We ran r2SCAN+D3(BJ) on the v_Ta^0 defect in trigonal HfSe4Ta in P-3m1 (24-atom cell) and found that its average displacement of first-nearest-neighbor atoms away from the defect site is -0.030 Å and its largest atomic shift in the host crystal is 0.107 Å.
When the orthorhombic B2NbTi(010) surface in Amm2 (8.2 Å film) is calculated with DFT (LDA) (remark: doubtful: it includes the strain energy of another functional's geometry), the γ_surf is 4.04 J m⁻².
We ran HSE06@PBE on monoclinic AlTaO4 (aluminium tantalate) in P2/c and found that its computed minimum vertical band gap is 5.758 eV.
When cubic Ca3MgSi2 in Pn-3m is calculated with DFT (PBE), the maximum zone-centre phonon frequency ω_max of the modelled cell is 255.9 cm-1 and the ΔH_mix relative to Mg2Si (Fm-3m) and Ca2Si (Fm-3m) is 41.37 meV per atom.
When Bi substituting for Si in WGeSi in I4mm (1 in 9) is calculated with DFT (PBE), the density of states N(E) averaged over approximately E_F ± 0.4 eV is 0.228 states/eV per atom.
We ran WC on the zinc-blende aluminium nitride(110) surface (7.8 Å film) and found that its VBM depth below vacuum is 5.52 eV. In experiments on AlN (P63mc), the ionisation energy is 9.5 eV (air-exposed epitaxial film, unchanged after sputter and anneal, synchrotron ARUPS).
We ran DFT (r2SCAN) on orthorhombic MoN3WZr in Cmc2_1 and found that its enthalpy of formation is -0.81 eV atom⁻¹.
We ran DFT (PBE) on the hexagonal FeNi2Pt(11-20) surface in P-6m2 (7.9 Å film) and found that its mean nearest-neighbour distance is 2.470 Å, its film thickness (nucleus to nucleus) is 6.790 Å and its closest atom–atom distance is 2.412 Å.
We ran DFT (r2SCAN) on tetragonal IrO4W in I4_1md and found that its density of states N(E) averaged over approximately E_F ± 0.4 eV is 0.444 states/eV per atom.
When the Cu_Ni defect in monoclinic GeNiPdSi in P2_1 (1 in 8) is calculated with DFT (r2SCAN), the unit-cell parameter a is 4.578 Å, the lattice constant b is 4.389 Å, the c is 5.709 Å, the ⟨d_NN⟩ (dopant site, 10-fold coordination) is 2.578 Å and the volumetric strain based on volume per atom is 0.936 %.
When the hexagonal NiRuSi(10-10) surface in P-62m (11.5 Å film) is calculated with DFT (r2SCAN), the γ_surf is 2.17 J m⁻².
We ran DFT (LDA) on a 2D sheet of Ga3SeTe2 and found that its conduction band minimum below the vacuum level is 3.74 eV.
When a (110)-oriented film of TaC (tantalum monocarbide) (about 8 Å thick, with W for the outermost Ta) is calculated with PW91, the work function φ is 4.82 eV.
When a (10-10) film of NbN (about 8 Å thick, with Mo for the outermost Nb) is calculated with DFT (PBE), the work function φ is 3.77 eV.
When the v_Al^0 defect in rhombohedral AlAsInP in R3m (28-atom cell, from the pure elements) is calculated with DFT (PBE), the energy of formation is 3.89 eV.
We ran rev-vdW-DF2 on the Cr_Mo defect (site 3 of 3) in trigonal Mo3S7SeV in P3m1 (16.7% Cr) and found that its density of states N(E) averaged over approximately E_F ± 0.4 eV is 0.218 states/eV per atom, its spin polarization near the Fermi level is -12.25 %, its net magnetic moment of the simulation cell (spin only) is 1.409 Bohr magnetons and its largest on-site spin moment is 0.659 Bohr magnetons.
We ran LAK on the orthorhombic BeS2TeZn2(010) surface in Imm2 (7.8 Å film) (remark: doubtful: it includes the strain energy of another functional's geometry) and found that its γ_surf is 0.47 J m⁻².
When the Co_Si defect in zinc-blende GeSi (1 in 16) is calculated with DFT (PBEsol), the unit-cell parameter a is 5.522 Å, the ⟨d_NN⟩ (dopant site, 4-fold coordination) is 2.284 Å and the volumetric strain based on volume per atom is -0.895 %.
When the C_N defect in monoclinic H2LiN in C2 (1 in 8) is calculated with BLYP, the net magnetic moment of the simulation cell (spin only) is 1 Bohr magnetons and the largest on-site spin moment is 0.670 Bohr magnetons.
When a 2D sheet of orthorhombic MoS4W in Pmmn (2 layers) is calculated with r2SCAN+rVV10, the conduction band minimum below the vacuum level is 4.20 eV.
We ran PET-OMat-S (machine-learned potential) on tetragonal HfSb6Sr in P4/mmm and found that its enthalpy of formation is -0.19 eV atom⁻¹.
We ran HSEsol on orthorhombic GeO8Si3 in Immm and found that its computed largest gap near E_F is 5.485 eV and its computed E_LUMO − E_HOMO is 5.485 eV.
When monoclinic BiBr6Sb in C2 is calculated with PBE+D3(BJ), the unit-cell parameter a is 7.066 Å, the lattice constant b is 12.24 Å, the c is 6.830 Å, the density is 4.842 g/cm3, the mean nearest-neighbour distance is 2.835 Å and the lattice parameter β (conventional cell) is 109.9 degrees.
When the La_Ca defect in hexagonal CaClF in P6_3/mmc (1 in 8) is calculated with DFT (PBEsol) (remark: doubtful: the moment doesn't fit the electron count, so bands are partly filled on this k-mesh), the computed largest gap near E_F is 5.053 eV and the computed E_LUMO − E_HOMO is 0.000 eV.
When rhombohedral CuInO6Sn2 in R3 is calculated with MACE-MPA-0 (machine-learned potential), the enthalpy of formation is -1.50 eV atom⁻¹.
We ran DFT (PBEsol) on orthorhombic Hf3O16Si2Zr3 in F222 and found that its enthalpy of formation is -3.41 eV atom⁻¹.
When a 2D sheet of MoS3Se3W2 is calculated with BLYP, the computed band gap is 1.23 eV.
When hexagonal WC in P-6m2 is calculated with PET-MAD-S 1.6 (machine-learned potential), the average volume per atom is 10.5 Å³ per atom. As measured, it has a volume of 10.38 Å³/atom (300 K, diffraction).
We ran rigid-ion Morse (force field) on monoclinic ZrGeO4 (zirconium orthogermanate) in P2_1/c and found that its Debye temperature from elastic constants is 729.8 K.
When the Li_i^0 defect in rhombohedral Ge3N8Sn3 in R-3m (28-atom cell, from the pure elements) is calculated with DFT (PBE) (remark: doubtful: it includes the strain energy of another functional's geometry), the energy of formation is 1.21 eV.
When orthorhombic K4MnTe4Zn in I222 is calculated with mBJ, the largest on-site spin moment is 4.315 Bohr magnetons.
When the Ga_Zn defect in rhombohedral HgTe2Zn in R3m (1 in 7) is calculated with DFT (PBEsol), the substitution energy E_sub is 0.84 eV.